crystal  symmetry  case  method  remark  net magnetic moment [μB/atom]  observed
MnRu3Ga2  P-3m1, No. 164  -  WC  -  0.40  -
TiAg  Pmma, No. 51  +1.2% (010) biaxial strain  HSE03  -  0.74  -
Ti2FeIr2PdAl2  P-4m2, No. 115  -  DFT-PBEsol  -  0.07  -
Fe7Al2  P-3m1, No. 164  pressure: 9 GPa  hybrid DFT (HSE06)  -  2.05  -
YMoO3  Pnma  -  DFT (LDA)  not the ground state  0.20  -
InGa3VSb5  R3m, No. 160  -  DFT (r2SCAN)  -  0.21  -
Fe5Ga  Cmmm, No. 65  -1.6% (001) biaxial strain  PBEsol+SOC  -  1.91  -
L21 MnCo2Sn  -  +2.25% [110]/[001] shear strain  r2SCAN+rVV10  -  1.30  unstrained MnCo2Sn (Fm-3m): saturation moment per atom 1.27 μB (saturation magnetisation)
titanium(IV) telluride  I4/mmm, No. 139  -  r2SCAN+SOC  -  0.46  -
KSmSe2  R-3m, No. 166  pressure: 1 GPa  SCAN+rVV10  -  1.25  -
CeAgGe  P6_3mc, No. 186  -  DFT-PBEsol  -  0.33  -
iron monoaluminide  Imma, No. 74  +1% (001) biaxial strain  WC  -  0.93  -
Cu2Sb-type manganese aluminum germanide  P4/nmm, No. 129  -1% (110) biaxial strain  rev-vdW-DF2  -  0.58  unstrained MnAlGe (Cu2Sb type, P4/nmm): saturation moment per atom 0.567 μB
HfCo2Cu  P4/mmm  on the lattice of HfRh2Cu  hybrid DFT (HSE06)  -  0.54  -
FeNi2HgN  P4/mmm  on the lattice of FeNi2ZnN  DFT-PBEsol  -  0.34  -
Nb2Rh2BiSb  P-4m2, No. 115  -  HISS  -  0.33  -